Simulation summary

Task: estimate the Stillinger-Weber (force field) result for ZnCd3SSe2Te (Cm) (+1% uniaxial strain along [010]).
Answer: strain energy 0.612 meV per atom and uniaxial tensile stress (negative in compression) 0.716 GPa

Task: estimate the r²SCAN+D3(BJ) result for BiSbAlS4Br (Cm) (-2.4% biaxial strain in the (001) plane).
Answer: mean atomic volume 23 Å3/atom

Task: estimate the HSE06 hybrid DFT result for Nb5Ni (Cmmm).
Answer: mean atomic volume 17 Å3/atom
As measured, Nb5Ni (Fd-3m) has a volume of 16.44 Å³/atom (diffraction).

Q: What does DFT (PBEsol) give for ordered In0.875Al0.125P (F-43m)?
A: The min. optical phonon freq. at Γ (imag. as negative) is 51.54 cm^-1 and the optical birefringence (extraordinary minus ordinary) is 0.000.

Task: estimate the revTPSS result for ordered Ta0.5Nb0.5SiC2 (P3m1).
Answer: mean atomic volume 12 Å3/atom

Q: What does r2SCAN meta-GGA give for CsScS2 (P-3m1)?
A: The conduction-band effective mass is 0.59 m0.

Task: estimate the PET-OMat-S (machine-learned potential) result for ordered K0.5Na0.5ZnSb (P-3m1).
Answer: GH 18.33 GPa, Young's modulus E in the Hill approximation 44.15 GPa, single-crystal elastic constant C11 87.19 GPa, single-crystal elastic constant C12 23.95 GPa, single-crystal elastic constant C13 4.95 GPa and single-crystal elastic constant C33 26.26 GPa

Q: What does SG4 give for BeCdGe2Bi4 (I-4) (on the lattice of BeCdSn2Bi4)?
A: The average DOS within approximately ±0.2 eV of the Fermi level is 0.173 states/eV per atom.

Task: estimate the AM05 result for ordered Sn0.25Ge0.5Si0.25S2 (P-4).
Answer: calculated band-gap energy 2.3 eV

Q: What does SOGGA give for YScO3 (R3c)?
A: The enthalpy of formation is -3.6 eV/atom.

Q: What does DFT (PBEsol) give for monoclinic LiMnO2 (C2/m) (remark: not the ground state)?
A: The min. optical phonon freq. at Γ (imag. as negative) is 122.8 cm^-1.

Task: estimate the DFT (PBEsol) result for PrAuPb (P63mc).
Answer: average DOS within approximately ±0.2 eV of the Fermi level 2.529 states/eV per atom, degree of spin polarisation around EF 92.69 % and maximum atom-resolved spin moment 2.018 μ_B

Task: estimate the HSE12s result for Y3ScO (Pm-3m).
Answer: average DOS within approximately ±0.2 eV of the Fermi level 1.083 states/eV per atom

Task: estimate the r2SCAN meta-GGA result for hcp Rh (P63/mmc) (at 12 GPa).
Answer: room-temperature resistivity 8 μΩ·cm
When Rh (Fm-3m) at ambient pressure is measured, the resistivity is 4.35 μΩ cm (near 273 K (temperature printed as 237 K)).

Task: estimate the DFT (PBEsol) result for Sr4Sb2O (I4mm) (-1% uniaxial strain along [001]).
Answer: min. optical phonon freq. at Γ (imag. as negative) 41.83 cm^-1

Q: What does r2SCAN meta-GGA give for Ta2PtAl3 (R-3m)?
A: The mass per unit volume is 11.43 g/cm3, the mean nearest-neighbour (NN) spacing is 2.645 Å, the unit-cell parameter a is 5.148 Å, the unit-cell edge length c is 12.11 Å and the mean distance d_avg of the 6 nearest atoms from the Pt site is 2.506 Å.

Q: What does PET-OMAD-S (machine-learned potential) give for Lu2B3C (Imm2)?
A: The enthalpy of formation is -0.5 eV/atom.

Q: What does HSE06 hybrid DFT give for ordered Hg0.75Zn0.25S0.75Se0.25 (Pm)?
A: The mass per unit volume is 6.954 g/cm3, the mean nearest-neighbour (NN) spacing is 2.478 Å, the unit-cell parameter a is 6.768 Å, the b is 4.121 Å, the unit-cell edge length c is 7.212 Å and the β (conventional cell) is 90.34 °.

Task: estimate the DD-RSH-CAM+SOC result for LaNaOTe (P4/nmm).
Answer: calculated smallest direct gap 3.385 eV

Q: What does DFT (PBEsol) give for Pt2InZn (Pmmm)?
A: The compression modulus is 185 GPa.

Q: What does HSE06+D3(BJ) give for ordered W0.5Mo0.5S2 (Amm2)?
A: The calculated smallest direct gap is 2.166 eV.
In experiments on W0.5Mo0.5S2 (alloy, P63/mmc), the smallest direct gap is 1.86 eV (300 K, A exciton transition energy, exciton binding not added).

Task: estimate the r2SCAN meta-GGA result for ordered Al0.75In0.25Se (Pm-3m).
Answer: enthalpy of formation -0.4 eV/atom

Q: What does PET-OMat-S (machine-learned potential) give for Co4AlInGaGe (Pmm2)?
A: The GH is 51.28 GPa, the Young's modulus E in the Hill approximation is 138.1 GPa, the Γ-point frequency of the computational cell's topmost phonon branch is 299.5 cm^-1, the energy relative to the composition-weighted average of Co4AlIn2Ge and Co4AlGa2Ge in their Pmmm forms is 3.625 meV per atom, the Voigt-Reuss-Hill Poisson ratio ν_VRH is 0.346 and the longitudinal wave speed cL in a polycrystal is 5.109 km s⁻¹.

Task: estimate the HSE06 hybrid DFT result for MgHfIrAl (F-43m) (on the lattice of MgHfIrGa).
Answer: min. optical phonon freq. at Γ (imag. as negative) 115.1 cm^-1